Simulation summary

* scandium manganese cobalt silicide ScMnCoSi2 (P4/nmm), (104) surface: r²SCAN surface energy σ 1.87 J/m²
* SrCdAlF7 (C2/m): r²SCAN theoretical smallest valence-to-conduction band separation at the same k-point 5.63 eV
* FeHfNS2 (P321): r²SCAN+rVV10 V/N 15.7 Å^3/atom
* SnGeC (P-3): r²SCAN energy relative to competing phases 64 meV per atom, cohesive energy of the solid 4.85 eV atom⁻¹, electronic density of states at the Fermi level N(EF) 0.11 per eV per atom
* Ni2B (P6222), partner: Zn(0001): a learned potential, on a structure that it relaxed and DFT didn't interfacial work of adhesion to (0001)-oriented zinc, with both relaxation and energies from an ML potential rather than DFT 3.24 J/m²
* TiP (Fm-3m): r²SCAN+rVV10 formation energy from the elements -1.24 eV atom⁻¹ [expt.: TiP (hexagonal, P63/mmc): formation enthalpy = -283 kJ/mol (298 K)]
* Cr7N (P4/nmm): r²SCAN V/N 11.9 Å^3/atom
* calcium titanium vanadium nitride Ca6Ti5VN12 (Pmm2): r²SCAN formation energy from the elements -1.58 eV atom⁻¹
* tantalum molybdenum carbide TaMo2C2 (C2/m), spin-restricted: r²SCAN V/N 12.0 Å^3/atom
* lithium lanthanum germanide LiLaGe (P6_3mc): r²SCAN total magnetic moment per atom 0.00 μB/atom
* Pt4CuSb3 (R-3m): r²SCAN+rVV10 formation energy from the elements -0.35 eV atom⁻¹
* V2SiO4 (111) surface (Fd-3m): r²SCAN surface energy σ 2.10 J/m²
* In2AlN2 (R-3m): r²SCAN total magnetic moment per atom 0.00 μB/atom
* half-Heusler lanthanum platinum bismuthide, reaction: uptake_N2: the RPA on a reaction (on r²SCAN's orbitals) energy released by reactive uptake of N2 in the random-phase approximation 0.60 eV per molecule
* neodymium cobaltite (R-3c), spin-restricted: r²SCAN+U V/N 10.7 Å^3/atom [expt.: NdCoO3 (Pm-3m): volume = 10.72 Å³/atom (diffraction)]
* lutetium vanadium oxide Lu2VO5 (P2_12_12_1): r²SCAN+U V/N 12.1 Å^3/atom
* scandium selenide Sc3Se4 (I4_132): r²SCAN+rVV10 crystallographic density Dx 4.71 g cm⁻³, cohesive energy of the solid 5.30 eV atom⁻¹, electronic density of states at the Fermi level N(EF) 0.399 per eV per atom
* yttrium titanium nitride YTiN2 (P4/n): r²SCAN formation energy from the elements -1.78 eV atom⁻¹
* strontium yttrium fluoride Sr2YF7 (R-3): r²SCAN crystallographic density Dx 4.41 g cm⁻³, energy relative to competing phases 7 meV per atom, cohesive energy of the solid 5.74 eV atom⁻¹
* vanadium chromium carbide V2CrC2 (I4/mmm), double counting: fixed, bands: pbesol, kelvin: 600: PBEsol+DMFT at 600 K with a fixed double counting, paramagnetic band gap of the paramagnetic state from DMFT 0.0 eV, largest long-lived local moment of the paramagnet along a single axis from dynamical mean-field theory 2.79 Bohr magnetons, largest instantaneous local magnetic moment along one axis from DMFT 3.24 Bohr magnetons
* C14H8N2Se (P21): r²SCAN+D4 G-modulus 3 GPa, Young modulus 8 GPa
* cadmium chromium sulfide Cd3Cr9S16 (P6_3mc): r²SCAN total magnetic moment per atom 0.00 μB/atom
* Cs4K4CrO5(N3)3F (010) surface (P1), spin-restricted: r²SCAN+rVV10 (remark: perhaps lowered by a distortion) surface energy σ 0.30 J/m²
* vanadium tungsten germanide V8WGe (P2/m), (010) surface: r²SCAN surface energy σ 2.65 J/m²